PET-MAD-S 1.6 (machine-learned potential) gives Na₆LiAuS₄ [C2/m] (remark: without LO-TO splitting) a highest-frequency Γ mode without LO–TO splitting of 487 cm^-1.
r2SCAN+D3(BJ)-ATM predicts that δ′-LiAl3 [Pm-3m] (+2.25% shear strain between [001] and [110]) (remark: without LO-TO splitting) has a highest-frequency Γ mode without LO–TO splitting of 400 cm^-1.
GFN1-xTB (tight binding) predicts that hcp Cu ((0001)-plane biaxial strain: +2%, cell clamped out of plane) (remark: without LO-TO splitting) has a highest-frequency Γ mode without LO–TO splitting of 136 cm^-1.
When ZrC (Fm-3m) is measured, the zone-centre TO phonon is 13 THz (zone-centre optical mode, TO and LO not distinguished). GGA-PBE gives cubic ZrC (remark: without LO-TO splitting) a highest-frequency Γ mode without LO–TO splitting of 416 cm^-1.
PET-OMat-S (machine-learned potential) predicts that SrCuSb [F-43m] (remark: without LO-TO splitting) has a highest-frequency Γ mode without LO–TO splitting of 149 cm^-1.
GGA-PBE gives TaAl [P4/mmm] (remark: without LO-TO splitting) a highest-frequency Γ mode without LO–TO splitting of 296 cm^-1.
PET-OMat-S (machine-learned potential) gives antiperovskite Cr₃GaN (remark: without LO-TO splitting) a highest-frequency Γ mode without LO–TO splitting of 644 cm^-1.
PET-OMAD-S (machine-learned potential) gives ZrTa₃Si₄ [Pmm2] (remark: without LO-TO splitting) a highest-frequency Γ mode without LO–TO splitting of 417 cm^-1.
GGA-PBEsol gives CsN₂ [I4/mmm] (constrained to the CsO₂ lattice) (remark: without LO-TO splitting) a highest-frequency Γ mode without LO–TO splitting of 1984 cm^-1.
CHGNet 0.3.0 (machine-learned potential) predicts that AuCu3-type YSn₃ (uniaxially strained by -1.2% along [111]) (remark: without LO-TO splitting) has a highest-frequency Γ mode without LO–TO splitting of 61 cm^-1.
PET-OMAD-S (machine-learned potential) gives GaInPSb [Pmm2] ((001)-plane biaxial strain: +1%) (remark: without LO-TO splitting) a highest-frequency Γ mode without LO–TO splitting of 294 cm^-1.
PET-MAD-S 1.6 (machine-learned potential) predicts that BaPtIn [P-6m2] (remark: without LO-TO splitting) has a highest-frequency Γ mode without LO–TO splitting of 158 cm^-1.
LDA predicts that Hg₃Se₂Te [P3m1] (remark: without LO-TO splitting) has a highest-frequency Γ mode without LO–TO splitting of 179 cm^-1.
In the lab, HfSiO4 (I41/amd) shows a highest zone-centre phonon of 1022 cm⁻¹ (powder, Raman spectroscopy). LAK predicts that HfSiO4 [F-43m] (remark: without LO-TO splitting) has a highest-frequency Γ mode without LO–TO splitting of 1099 cm^-1.
GGA-PBEsol predicts that ScB₂N₃ [P3m1] (constrained to the AlB₂N₃ lattice) (remark: without LO-TO splitting) has a highest-frequency Γ mode without LO–TO splitting of 1327 cm^-1.
PET-MAD-S 1.6 (machine-learned potential) gives GaAlAsSb [R3m] ((10-10)-plane biaxial strain: -2%) (remark: without LO-TO splitting) a highest-frequency Γ mode without LO–TO splitting of 342 cm^-1.
GFN1-xTB (tight binding) predicts that GaAlP2 [P3m1] (remark: without LO-TO splitting) has a highest-frequency Γ mode without LO–TO splitting of 370 cm^-1.
SevenNet-0 (machine-learned potential) predicts that AgY3S3TeSe [P-6] (remark: without LO-TO splitting) has a highest-frequency Γ mode without LO–TO splitting of 327 cm^-1.
PET-MAD-S 1.6 (machine-learned potential) gives TiNbCN [P3m1] (remark: without LO-TO splitting) a highest-frequency Γ mode without LO–TO splitting of 673 cm^-1.
SevenNet-l3i5 (machine-learned potential) predicts that CaAg₂ZrTe₄ [Cmm2] (remark: without LO-TO splitting) has a highest-frequency Γ mode without LO–TO splitting of 177 cm^-1.
Experimentally, H2CdO2 (P-3m1) has a highest zone-centre phonon of 3607 cm⁻¹ (powder, infrared absorption). PBE+D3(BJ) gives brucite-type H₂CdO₂ (remark: without LO-TO splitting) a highest-frequency Γ mode without LO–TO splitting of 3684 cm^-1.
As measured, GaS (3R rhombohedral R-3m) has a highest zone-centre phonon of 362 cm⁻¹ (film, Raman). LDA gives GaS [R-3m] (uniaxially strained by -2% along [1-100]) (remark: without LO-TO splitting) a highest-frequency Γ mode without LO–TO splitting of 376 cm^-1.
Measurements on InAs (P63mc) find a highest zone-centre phonon of 217.2 cm⁻¹ (nanostructure, 78 K, Raman scattering). GFN1-xTB (tight binding) predicts that WZ InAs (shear strain of +1.5% between the [1-100] and [11-20] directions) (remark: without LO-TO splitting) has a highest-frequency Γ mode without LO–TO splitting of 232 cm^-1.
SevenNet-0 (machine-learned potential) gives Ge11C [P3m1] (remark: without LO-TO splitting) a highest-frequency Γ mode without LO–TO splitting of 537 cm^-1.
GGA-PBE predicts that SiSn [P6₃mc] ((0001)-plane biaxial strain: +1%) (remark: without LO-TO splitting) has a highest-frequency Γ mode without LO–TO splitting of 332 cm^-1.
In the lab, unstrained WS2 (P63/mmc) shows a highest zone-centre phonon of 438.3 cm⁻¹ (powder, 300 K, infrared reflectance). LDA predicts that 3R-WS2 [R3m] (+3.6% shear strain between [1-100] and [0001]) (remark: without LO-TO splitting) has a highest-frequency Γ mode without LO–TO splitting of 440 cm^-1.
SevenNet-l3i5+D3(BJ) (machine-learned potential) gives ZnSiO₃ [R3m] (remark: without LO-TO splitting) a highest-frequency Γ mode without LO–TO splitting of 693 cm^-1.
GGA-PBEsol predicts that rocksalt HfC [Fm-3m] ((001)-plane biaxial strain: +1%) (remark: without LO-TO splitting) has a highest-frequency Γ mode without LO–TO splitting of 465 cm^-1.
Experimentally, unstrained GaSb (zinc blende, F-43m) has a highest zone-centre phonon of 225.6 cm⁻¹ (Raman scattering). GGA-PBEsol gives wurtzite GaSb [P63mc] (-2% biaxial strain in the (10-10) plane) (remark: without LO-TO splitting) a highest-frequency Γ mode without LO–TO splitting of 231 cm^-1.
optB88-vdW gives MnCoAlSi [F-43m] (remark: without LO-TO splitting) a highest-frequency Γ mode without LO–TO splitting of 359 cm^-1.
GGA-PBEsol predicts that InGaAl₂N₄ [P-42m] (remark: without LO-TO splitting) has a highest-frequency Γ mode without LO–TO splitting of 670 cm^-1.
GGA-PBE gives AgAu₂N [P4/mmm] ((001)-plane biaxial strain: -0.5%) (remark: without LO-TO splitting) a highest-frequency Γ mode without LO–TO splitting of 494 cm^-1.